First-principles data

crystal  symmetry  system  theory  remark  calculated smallest direct gap [eV]  experiment
LiBiHf2O6  C2/m  +1.6% biaxial strain in the (001) plane, other dimensions held  PBE  -  3.339  -
orthorhombic TiSiO₄  Cmmm, No. 65  -  GW (G0W0 from PBE)  -  2.704  -
tetragonal ordered PbHf₀.₅Ti₀.₅O₃  P4mm, No. 99  -  BLYP  -  2.219  -
hexagonal YBe₂N₂Cl  P6̄m2, No. 187  -1.6% (0001) biaxial strain  GW (G0W0 from PBE)  -  3.131  -
orthorhombic ordered Sc₀.₂₅In₀.₃₇₅Al₀.₃₇₅N  Cmm2, No. 35  applied [100]–[001] shear of +2.25%  SCAN  -  1.868  -
Mg3Pb2SiCl18  -  sheet  PBEsol+D3(BJ)  -  1.420  -
Na2Sb4O11  R-3c  +2% biaxial strain in the (10-10) plane, other dimensions held  r²SCAN  -  1.249  -
InTe  -  ultrathin sheet, in-plane strain: -1%, biaxial  PBE0@PBE  -  2.852  -
orthorhombic ordered Hf₀.₂₅Zr₀.₂₅Ti₀.₅O₂  Pmmm, No. 47  -1% (001) biaxial strain  HSEsol  -  3.384  -
orthorhombic AlGaBP₃  C222₁, No. 20  applied [010]–[001] shear of +4.5%  PBE0@PBE  -  2.624  -
hexagonal HgO  -  -  PBE+D4  -  1.191  -
trigonal Sc₂Ge₂Te₅  P3̄m1, No. 164  +1% biaxial (112̄0) strain at constant perpendicular cell length  GLLB-SC  -  1.326  -
monoclinic GeSi₂N₄  Pm, No. 6  uniaxial strain ε = -3% along [010]  HSE06@PBE  -  5.340  -
tetragonal TiLaKO₄  P4/nmm, No. 129  -1.6% (001) biaxial strain  PBEsol  -  2.567  unstrained TiLaKO4 (P4/nmm): band gap = 4.09 eV (powder)
InP  -  -1.5% (001) biaxial strain  GW (G0W0 from PBE)  -  1.238  unstrained InP (cubic (-43m), F-43m): band gap = 1.35 eV
Mg3SSe2  P3m1  -  GW (G0W0 from PBE)  -  3.952  -
trigonal HfSSe  P3m1, No. 156  -  HSE06@PBE  -  2.532  -
monoclinic ordered Sn₀.₅Ge₀.₅O  Cm, No. 8  -  PBE0@PBE  -  3.429  -
ordered GaTe₀.₅Se₀.₅  -  ultrathin sheet  PBE0@PBE  -  2.641  -
orthorhombic PtRb₂S₂  Immm, No. 71  uniaxial strain ε = -1.2% along [100]  PBE  -  1.823  -
Sc5Al3N8  C2/m  -  HSEsol  -  1.548  -
trigonal ordered MgSe₀.₂₅Te₀.₇₅  P3m1, No. 156  -0.75% (0001) biaxial strain  PBE  -  1.946  -
SnGeSe2  Pmn21  -0.75% biaxial strain in the (010) plane  LDA  doubtful: the gap is so narrow that the bands may be crossed or inverted  0.658  -
ReWNbS₆  -  ultrathin sheet, +1% in-plane uniaxial strain perpendicular to the shortest lattice vector, other dimensions fixed  HSE06@PBE  -  1.857  -
ordered Sn₀.₅Ge₀.₅Se₀.₅Te₀.₅  -  ultrathin sheet, uniaxial strain of +0.8% in the sheet plane, transverse to the shortest primitive vector  PBE  -  0.770  -
trigonal AgK₂Br₃  P3̄m1, No. 164  with the lattice vectors of K₂AgCl₃  PBE0  -  4.441  -
tetragonal TiBaO₃  P4mm, No. 99  -  GW (G0W0 from PBEsol)  -  3.750  smallest direct gap = 3.13 eV (tetragonal, single crystal, 298 K, from k^2 extrapolation, optical absorption edge)
trigonal ordered GaTe₀.₂₅Se₀.₅S₀.₂₅  P3m1, No. 156  -  PBE0  -  1.915  -
Mo₃TiS₆Se₂  -  ultrathin sheet, in-plane strain: +3%, biaxial  HSE06  doubtful: the step to a band edge, which was taken from another method's bands, may not hold here  0.577  -
monoclinic ordered W₀.₂₅Mo₀.₇₅S₂  Cm, No. 8  -  HSE06@PBE  -  1.990  -
Mo3WS5Se3  P3m1  +1.6% biaxial strain in the (0001) plane, other dimensions held  r2SCAN+rVV10  -  1.323  -
CuAu-ordered Ga₀.₅Al₀.₅As  -  uniaxial strain ε = -3% along [100]  HSE06@PBE  -  1.790  -